Formula  Symmetry  Case  Functional  Mean atomic volume [Å³/atom]  measured
RhAg<sub>3</sub>Cu<sub>4</sub>  P2/m, monoclinic  -  SevenNet-0 (machine-learned potential)  14.6  -
Ti<sub>3</sub>Co<sub>5</sub>Al<sub>2</sub>  P4/mmm, tetragonal  -  PET-OMat-S (machine-learned potential)  12.6  -
InGaSb<sub>2</sub>  P4/mmm, tetragonal  +2% uniaxial strain along [110]  LDA  25.6  -
K<sub>3</sub>TaSeTe<sub>3</sub>  Cm, monoclinic  Cm order with 50% unlike pairs  GGA-PBEsol  36.0  -
Ba<sub>6</sub>Mo<sub>3</sub>O<sub>14</sub>  P3, trigonal  -  r²SCAN  18.0  -
CsRbOsO4  I-4  I-4 order with 78% unlike pairs  HSE  27.9  -
α-CF4  C2/c  at 4 GPa  MACE-MPA-0+D3(BJ) (machine-learned potential)  12.0  CF4 (C2/c) at ambient pressure: volume 13.28 Å³/atom (diffraction)
FeCoPd4Ni10  C2/m  -  r²SCAN  12.0  -
tricobalt carbide  R-3c, rhombohedral  -  r²SCAN  9.6  -
MgZnS<sub>2</sub>  P3m1, trigonal  -  r²SCAN  21.1  -
Sc2Ti3N4  P-3m1  +2% biaxial strain in the (0001) plane  r²SCAN  11.6  -
PbCrF<sub>4</sub>  C2/m, monoclinic  -  SevenNet-0 (machine-learned potential)  16.5  -